Computed values

At the LAK level, demicheleite-(Cl) (BiSCl) (Pnma) shows a volume of 28.0 Å³/atom. In the lab, it shows a volume of 25.33 Å³/atom (diffraction).
According to an optimally tuned hybrid with spin-orbit coupling, alpha-GeSe (on the r2SCAN+rVV10 structure) has a calculated least direct gap of 1.37 eV. Experimentally, it has a smallest direct gap of 1.15 eV (single crystal, room-temperature absorption).
According to r2SCAN, chalcopyrite ZnGeAs2 (I-42d) has a lattice constant a of 5.675 Å and a lattice constant c of 11.204 Å. Experiment gives ZnGeAs2 (I-42d) a = 5.67, c = 11.15 Å.
At the r²SCAN0 level, filled skutterudite EuOs4Sb12 shows a lattice constant a of 9.286 Å. As measured, it has a = 9.325 Å (single crystal, 296 K, single-crystal X-ray diffraction).